Simulation summary

Formula	Space group	Case	Theory	Remark	Result	experiment
In3 Pd2 Pt1	P-3m1, trigonal	-	rev-vdW-DF2	-	near-Fermi-level density of states (DOS, window half-width ≈ 0.2 eV) 0.396 states/eV per atom	-
Br3 Sb1 Sr3	Pm-3m, cubic	-	GGA-PBEsol	-	average volume per atom 36.6 A^3/atom	-
Cd1 Nb1 Ni2	P4/mmm, tetragonal	-	BEEF-vdW	doubtful	average v_F 3.451 10⁵ m/s	-
Al1 Si1 Ti2	P4/mmm, tetragonal	-	MS2	-	near-Fermi-level density of states (DOS, window half-width ≈ 0.2 eV) 0.588 states/eV per atom; average v_F 5.061 10⁵ m/s	-
1T-TiSe2	P-3m1	-	PBEsol+DMFT	-	long-time d-shell moment in the paramagnet (maximum over sites) 0.047 μ_B; largest instantaneous d-shell moment m_inst 1.471 μ_B; mass enhancement factor 1.099	-
Ir1 Sr2	Fm-3m, cubic	-	r²SCAN	-	formation energy per atom -0.11 eV/atom	-
SrNiF6	R-3m	-	LDA	-	average volume per atom 11.3 A^3/atom	volume = 12.02 Å³/atom (diffraction)
MgHgSi2As3P	P1	-	r²SCAN	-	computed bandgap 1.36 eV	-
Ag1 As2 Ga3 Se2	P-4m2, tetragonal	(110)-plane biaxial strain: -1.2%	CAM-B3LYP	-	computed minimum direct energy gap 3.268 eV; strain energy 2.166 meV/atom; mean in-plane stress σ_∥ (positive = tensile) -1.213 GPa	-
ordered Cd0.5Hg0.5S	P3m1, trigonal	-	LDA (VWN)	doubtful: the gap is so narrow that the bands may be crossed or inverted	computed minimum direct energy gap 0.048 eV	-
Be1 Se1	P4/nmm, tetragonal	+0.5% axial strain in the [100] direction	rVV10	without LO-TO splitting	ω_max(Γ) 588 cm-1	Be1 Se1 (F-43m): highest zone-centre phonon = 501 cm⁻¹ (film, Raman scattering)
K1 P3	I4/mcm, tetragonal	-	GGA-PBEsol	doubtful	⟨ε_∞⟩ 6.870; long-wavelength refractive index n_∞ averaged over polarisation directions 2.621	-
WC-type MoP	-	-	r²SCAN	-	θ_D^el 607.1 K	Debye temperature = 573 K (hexagonal WC-type, single crystal, calorimetric, specific heat)
NaLi3Be2S4	Cm	at 4 GPa	HSE	-	maximum first-shell S–neighbour separation r_max 2.122 Å; ΔV/V -7.329 %	-
Ca1 In1 Li1 S3	C2/m, monoclinic	-	GAM	-	average electron effective mass 1.00 m_0	-
Cr2 La2 O3 Te2	I4/mmm, tetragonal	-	r²SCAN	not the ground state	formation energy per atom -2.24 eV/atom	-
As1 F4 Rb1	C2, monoclinic	-	HSE06+BSE	-	ground-state direct-exciton binding energy 2.245 eV; first bright exciton energy E_X 4.052 eV; real part of the complex refractive index at 589 nm with excitonic effects 1.615	-
β-V2O5	P21/m	-	HSE06+D3(BJ)	-	lowest zone-centre optic mode frequency (negative when imaginary) 93.83 cm-1	-
Li2 S5 Sr2 Th1	C2/m, monoclinic	-	GGA-PBEsol	without LO-TO splitting	ω_max(Γ) 408 cm-1	-
Au2 Pd3 Zr1	Cmmm, orthorhombic	(001)-plane biaxial strain: +1%	HSE	-	average volume per atom 16.6 A^3/atom	-
Bi1 F5 Pb1	C2/c, monoclinic	-	GGA-PBEsol	-	Voigt–Reuss–Hill shear modulus 15.08 GPa; polycrystalline Young's modulus (Hill) 40.65 GPa; Hill-averaged Poisson ratio 0.348; polycrystalline longitudinal sound velocity 3.341 km/s; shear sound speed (polycrystalline) 1.614 km/s	-
Ag1 Cu4 La1	F-43m, cubic	-	GGA-PBEsol	-	formation energy per atom -0.16 eV/atom	-
As1 Nb1 P3 Ta1	Cm, monoclinic	-	AM05	doubtful: it includes the strain energy of another functional's geometry	formation energy per atom -0.70 eV/atom	-
Cd1 Hg1 Se3 Zn1	Pmm2, orthorhombic	-	PET-OMat-S (machine-learned potential)	-	Voigt–Reuss–Hill shear modulus 18.19 GPa; polycrystalline Young's modulus (Hill) 48.23 GPa; Hill-averaged Poisson ratio 0.326; polycrystalline longitudinal sound velocity 3.401 km/s; shear sound speed (polycrystalline) 1.727 km/s; θ_D^el 189.9 K	-
Hf2 In1 Pd1	P4/mmm, tetragonal	-	LDA	-	average volume per atom 18.4 A^3/atom	-
Ag3 Cu2 Ni1 Sn2	Amm2, orthorhombic	-	HSE	-	formation energy per atom 0.04 eV/atom	-
Cd6 O8 Sn1	Fm-3m, cubic	-	r²SCAN	-	harmonic mean of the directional hole effective masses 0.814 m_0	-
RuCu3	Pm-3m	-	GGA-PBEsol	-	orientation-averaged ρλ product 8.867 10⁻¹⁶ Ω m²; Hill-averaged Poisson ratio 0.378	-
chalcopyrite AgGaS2	I-42d	+3% biaxial strain in the (110) plane, other dimensions held	r²SCAN+rVV10	-	computed minimum direct energy gap 1.320 eV	unstrained AgGaS2 (chalcopyrite, I-42d): band gap = 2.55 eV
Ga5 Mg1	R32, rhombohedral	-	r²SCAN	-	computed bandgap 0.00 eV	-
Sn6S3TeSe2	Cm	-	HSE	-	average electron effective mass 0.20 m_0	-
Ca1 H4 K1 Rb1	I4mm, tetragonal	-	HSE	-	bulk modulus 19 GPa	-